Calculated properties

- HfTa$_{2}$NbC$_{4}$ (space group P2/m): PET-OMAD-S (machine-learned potential) volume per atom 11.2 Å^3/atom
- CaRh$_{2}$O$_{4}$ (space group Fd-3m), uniaxial [111] strain of +3%: DFT-PBE volume per atom 13.0 Å^3/atom [experiment: unstrained CaRh2O4 (Pnma): volume = 10.48 Å³/atom (diffraction)]
- tetragonal K$_{2}$SnCl$_{6}$ (space group P4/mnc), +2.4% biaxial strain parallel to (001): PET-OMAD-S (machine-learned potential) volume per atom 28.2 Å^3/atom [experiment: unstrained K2SnCl6 (P4/mnc): volume = 27.61 Å³/atom (diffraction)]
- NiFe (space group Pm-3m): DFT (LDA) volume per atom 10.6 Å^3/atom [experiment: NiFe (P4/mmm): volume = 11.49 Å³/atom (diffraction)]
- Cu2TaCo3 (space group Cm): PET-OMat-S (machine-learned potential) volume per atom 12.3 Å^3/atom
- Ti$_{4}$AlInN$_{2}$ (space group P-6m2): PET-OMAD-S (machine-learned potential) volume per atom 13.4 Å^3/atom
- beta-Si3N4 (space group P63/m), +1% biaxial strain in the (10-10) plane: GFN1-xTB (tight binding) volume per atom 11.5 Å^3/atom [experiment: unstrained Si3N4 (P63/m): volume = 10.39 Å³/atom (150 K, diffraction)]
- Pb$_{2}$Si$_{3}$C$_{4}$Ge (space group R3m): rev-vdW-DF2 volume per atom 15.5 Å^3/atom
- Ho$_{2}$GdFe$_{2}$Ge$_{7}$ (space group Amm2): PBE+U volume per atom 18.6 Å^3/atom
- fcc Ag, external pressure of 3 GPa: rSCAN volume per atom 16.8 Å^3/atom [experiment: Ag (Fm-3m) at ambient pressure: volume = 16.87 Å³/atom (diffraction)]
- MnFeNi (space group I4mm), +1.5% uniaxial strain along [001]: DFT-PBE (remark: not the ground state) volume per atom 11.2 Å^3/atom
- ordered Sc$_{0.5}$Al$_{0.5}$N (space group P4/mmm), +1.6% biaxial strain parallel to (110): DFT-PBEsol volume per atom 10.2 Å^3/atom
- L12 Pt3Sn (space group Pm-3m): DFT-PBEsol volume per atom 16.5 Å^3/atom [experiment: volume = 16.00 Å³/atom (diffraction)]
- InGaAlSb$_{3}$ (space group P3m1): PBE+D3 volume per atom 31.3 Å^3/atom
- ZrTiS4 (space group P-3m1): PBE+D3(BJ) volume per atom 19.9 Å^3/atom
- AuSbSSe (space group R3m), at 4 GPa: DFT-PBEsol volume per atom 25.3 Å^3/atom